Computed values

Compound	Space group	Case	measured	Theory	Remark	Result
CuPt-type In0.5Ga0.5As	-	Hg_In defect, 1-in-7 replacement	-	optB88-vdW	doubtful: it includes the strain energy of another functional's geometry	substitution energy E_sub 1.3 eV
Ta3Mo3N4	P4mm	O substituting for N (site 4 of 4), 5% O	-	r2SCAN+D3(BJ)-ATM	-	density of states N(E) averaged over approximately E_F ± 0.4 eV 0.294 states/eV per atom
silver indium ditelluride (AgInTe2)	R3m	-	-	PBEsol	doubtful	avg. Fermi velocity v_F 3.252 10⁵ m/s
Al3As2Sb	I-4m2	Ge_Sb defect, 1-in-5 replacement	-	r²SCAN	doubtful: it includes the strain energy of another functional's geometry	substitution energy E_sub 1.1 eV
LiAlNi4Se8	I-4m2	V_Ni^× defect, 28-atom cell, chemical potentials of the pure elements	-	r²SCAN	-	E_f 1.9 eV
YScInN3	P3m1	Sc_In^× defect, 24-atom cell, chemical potentials of the pure elements	-	SevenNet-0 (machine-learned potential)	-	E_f -4.6 eV
C54 TiSi2	Fddd	(001) surface, 10.6 Å film	-	vdW-DF-C09	-	density of states N(E) averaged over approximately E_F ± 0.2 eV 0.578 states/eV per atom
CuAlSnO4	Imma	-	-	PBEsol	-	total magnetic moment per atom 0.0 Bohr magnetons per atom
InC	Fm-3m	V_C^× defect, 32-atom supercell, In-rich conditions	-	r²SCAN	-	E_f -0.7 eV
trigonal tellurium(0001) surface	-	6.0 Å thick film	Te (P3121): electron affinity = 4.44 eV (298 K)	HSE06	-	CBM depth below vacuum 5.2 eV
2H-MoTe2	P63/mmc	sheet, 2 layers	MoTe2 (P63/mmc): optical gap = 1.15 eV (film, 2 layers, 2 K, photoluminescence)	HSE06@PBE	-	computed band-gap energy 1.4 eV
ZrCuSiP	P4/nmm	-	-	PET-OMat-S (machine-learned potential)	-	formation enthalpy -0.7 eV per atom
rock-salt titanium(III) nitride(110) surface	Fm-3m	8.9 Å thick film	-	rev-vdW-DF2	-	density of states N(E) averaged over approximately E_F ± 0.2 eV 0.411 states/eV per atom
MgSnO2	P2_1/m	V_O^× defect (next to 4 Sn), 32-atom cell, chemical potentials of the pure elements	-	PBE+D3(BJ)	-	E_f 4.1 eV
Si2CGe	P-4m2	P substituting for Ge, 1 in 8	-	PBE	-	lattice parameter along the a axis 3.473 angstrom; lattice parameter c 5.074 angstrom; avg. dopant–NN distance (4 neighbors) 2.281 angstrom; atomic volume change ΔΩ/Ω_0 -0.809 %
alpha-caesium lead chloride	-	-	volume = 35.22 Å³/atom (diffraction)	PET-OMAD-S (machine-learned potential)	-	volume per atom 35 Å^3/atom
digold trioxide (Au2O3)	Fdd2	-	-	HSE06@PBE	-	computed widest band gap in the vicinity of the Fermi level 2.479 eV; computed electronic gap between occupied and empty levels 2.479 eV
ordered CdS0.4Se0.2Te0.4	Cm	Cl_S defect (site 2 of 2), 1-in-6 replacement	-	HSE06	doubtful	net spin magnetization integrated over the cell 0.000 μ_B; largest local spin magnetic moment μ_spin 0.000 μ_B
ordered Mg0.5Zn0.5Cl2	P2/m	isolated sheet, thickness 1 layer	-	PBE+D3	-	ionization potential 7.9 eV
ordered AlSeCl0.5Br0.5	Pmm2	Te_Br defect, (001) biaxial strain ε_∥ = -1.2% (ordered-cell indexing), 1 of 4 sublattice sites	-	PBE+D3(BJ)	-	substitution energy E_sub 2.5 eV
Fe5Co2	C2/m	-	-	MEAM (force field)	-	bulk modulus B 192 GPa
AuInTe2	P3m1	-	-	PBE	-	lattice parameter along the a axis 4.627 angstrom; lattice parameter c 7.555 angstrom; calculated density 6.722 g/cm^3; average nearest-neighbor distance 2.791 angstrom; shortest interatomic contact 2.696 angstrom
hexagonal tungstic oxide(11-20) surface	P6/mmm	4.9 Å thick film	-	PBEsol	-	average nearest-neighbor distance 1.811 angstrom; slab thickness d between the centres of the outermost atoms 5.033 angstrom; shortest interatomic contact 1.729 angstrom
Ge5Si3	R3m	-	-	PBEsol	-	lattice parameter along the a axis 3.954 angstrom; lattice parameter c 38.65 angstrom